Simulation summary

| compound | space group | system | theory | remark | result | measured |
|---|---|---|---|---|---|---|
| orthorhombic GeNiPtSi | Pmn2$_{1}$, orthorhombic | - | PBE | - | volume 15 A^3/atom | - |
| h-boron nitride | - | - | GW (G₀W₀@PBE) | - | calculated minimum direct band gap 4.955 eV | BN (hexagonal (h-BN), P63/mmc): smallest direct gap = 6.45 eV (film, doped, 300 K, photocurrent excitation spectroscopy) |
| tetragonal Cu$_{4}$RbTe$_{3}$ | P4/mmm, tetragonal | +4.5% biaxial strain in the (001) plane | PBEsol | - | calculated E$_{g}$ 0.0 eV | - |
| trigonal C$_{4}$HfNbSi$_{2}$ | P3m1, trigonal | - | r²SCAN | - | average DOS within approximately ±0.4 eV of the Fermi level 0.248 states/eV per atom | - |
| ZnO | F-43m | +0.8% uniaxial strain along [111] | HSE06@PBE | - | calculated minimum direct band gap 2.339 eV | unstrained ZnO (zinc blende, F-43m): band gap = 3.27 eV |
| AuCu3Sb4 | P2/m | - | PW91 | - | volume 21 A^3/atom | - |
| tetragonal AlAs$_{2}$Ga$_{2}$Sb | I$\bar{4}$m2, tetragonal | - | WC | - | calculated E$_{g}$ 0.2 eV | - |
| Zr2TiMoSi8 | P2 | +2% uniaxial strain along [100], other dimensions held | PET-OMat-S (machine-learned potential) | - | E$_{strain}$ 4.867 meV/atom; stress along the uniaxial loading direction (positive for tension) 5.019 GPa | - |
| trigonal Hg$_{3}$STe$_{5}$Zn$_{3}$ | P3m1, trigonal | - | MACE-MPA-0+D3(BJ) (machine-learned potential) | - | C44 12.11 GPa; ν$_{H}$ 0.371; aggregate compressional wave velocity V$_{P}$ 3.060 km/s; shear sound speed (polycrystalline) 1.385 km/s; Debye temperature from elastic constants 149.1 K | - |
| orthorhombic MnSe$_{4}$SrTi | Imma, orthorhombic | - | PET-OMat-S (machine-learned potential) | - | compression modulus 46 GPa | - |
| rhombohedral Li2Mg4CoAu intermetallic | R-3m | +2.4% strain along [0001], no Poisson relaxation | MACE-MPA-0 (machine-learned potential) | - | E$_{strain}$ 2.801 meV/atom; stress along the uniaxial loading direction (positive for tension) 2.127 GPa | - |
| Ge2SbGaTe5 | P3m1 | - | LDA+SOC | - | average DOS within approximately ±0.2 eV of the Fermi level 0.330 states/eV per atom | - |
| hexagonal Ba$_{3}$P | P6$_{3}$/mcm, hexagonal | at 2 GPa | LDA | without LO-TO splitting | highest-frequency Γ mode without LO–TO splitting 270 1/cm | - |
| RuRh | R-3m | -0.75% biaxial strain in the (11-20) plane | PBE | - | volume 14 A^3/atom | - |
| SnGe3 | P3m1 | - | PET-MAD-S 1.6 (machine-learned potential) | - | formation enthalpy 0.1 eV atom⁻¹ | - |
| tetragonal GeO$_{6}$SnZr$_{2}$ | P4/mmm, tetragonal | at 4 GPa | PBE0@PBE | - | calculated E$_{g}$ 3.5 eV | - |